First-principles data

| Crystal | Symmetry | System | Functional | Remark | Result | measured |
|---|---|---|---|---|---|---|
| SrPtAs₂O₈ | C2/m | - | HSE06 | - | calculated lowest direct bandgap 3.541 eV | - |
| Sr₂AlAsO₆ | Fm-3m | uniaxial strain ∥ [111]: -1% | r²SCAN+D3(BJ)-ATM | - | calculated electronic band gap 2.4 eV | - |
| Cs₂TiSe₃ | Cmcm | +2% (010) biaxial strain, out-of-plane dimension fixed | HSE06 | - | mean nearest-neighbor separation 2.849 Å; minimum distance from Se to its nearest neighbors 2.343 Å; d_max from Se to its first coordination shell 2.545 Å | - |
| Ba₂TiS₂Te₂ | I4/mmm | - | HSE06 | - | calculated electronic band gap 0.0 eV | - |
| CdHg₃Te₄ | R3m | pressure: 2 GPa | PET-MAD-S 1.6 (machine-learned potential) | - | softest optical mode frequency at q = 0 (negative if unstable) 14.48 cm^-1 | - |
| RbCl₂ | I4/mmm | - | mBEEF | - | calculated electronic band gap 3.1 eV | - |
| SnSiO₄ | Cmmm | pressure: 5 GPa | SCAN | - | calculated electronic band gap 3.2 eV | - |
| Ni₃Cu₂Ge | Cmmm | - | LDA | doubtful: it includes the strain energy of another functional's geometry | formation energy per atom -0.2 eV per atom | - |
| CsNa₂InCl₆ | R3 | - | PBEsol | - | elastic constant C33 27.19 GPa; elastic constant C44 5.79 GPa; Poisson's ratio (Voigt–Reuss–Hill average) 0.325; longitudinal sound velocity vl (polycrystalline) 2.825 km s⁻¹; polycrystalline shear wave velocity 1.438 km s⁻¹; Debye temperature from elastic wave velocities 157.4 K | - |
| CaMg₂Cd₂ | I4/mmm | using the CaMg₂Zn₂ cell parameters | PBEsol | - | calculated electronic band gap 0.0 eV | - |
| V₂Al | Cmcm | biaxial ε∥ = +3%, (010) plane | GAM | - | volume per atom 14 Å3/atom | - |
| zinc-blende indium nitride | - | biaxial ε∥ = -2.4%, (001) plane | PET-OMAD-S+D3(BJ) (machine-learned potential) | - | strain energy 7.699 meV atom⁻¹; average in-plane stress (tensile positive) -3.405 GPa | - |
| InBN2 | P-4m2 | at 4.5 GPa | PBEsol | doubtful | static relative permittivity 17 | - |
| BaLaAl₂Ge₂ | P-3m1 | - | SCAN+rVV10 | - | density of states within about 0.2 eV of the Fermi energy 0.401 states/eV per atom | - |
| SrAg2S2 | P-3m1 | - | HSE06 | - | calculated electronic band gap 1.8 eV | - |
| Cs₃KH₄O₄ | P1 | - | r2SCAN | - | volume per atom 18 Å3/atom | - |
| InGaAl3P5 | Imm2 | - | MACE-MPA-0+D3(BJ) (machine-learned potential) | - | formation energy per atom -0.5 eV per atom | - |
| ZrGeO4 | I41/a | -0.75% biaxial strain in the (001) plane | PET-MAD-S 1.6 (machine-learned potential) | - | softest optical mode frequency at q = 0 (negative if unstable) 164.1 cm^-1 | - |
| Cd₂Be₂SSe₃ | P3m1 | - | rMS-RPBEl | - | volume per atom 22 Å3/atom | - |
| Nb₃RuCN₂ | Immm | - | PBEsol | - | Debye temperature from elastic wave velocities 569.8 K | - |
| Ta₂W₂Ru | C2/m | - | LDA | - | density of states within about 0.2 eV of the Fermi energy 0.715 states/eV per atom | - |
| β-bismuth arsenate | - | biaxial ε∥ = -1%, (110) plane | r2SCAN | - | volume per atom 13 Å3/atom | unstrained BiAsO4 (I41/a): volume 12.58 Å³/atom (diffraction) |
| Ta₂VMo | Fm-3m | - | TPSS | - | density of states within about 0.2 eV of the Fermi energy 1.275 states/eV per atom; mean carrier speed at the Fermi energy 4.915 10⁵ m/s | - |
| Au3NbTe4 | P-43m | - | r²SCAN+SOC | - | volume per atom 31 Å3/atom | - |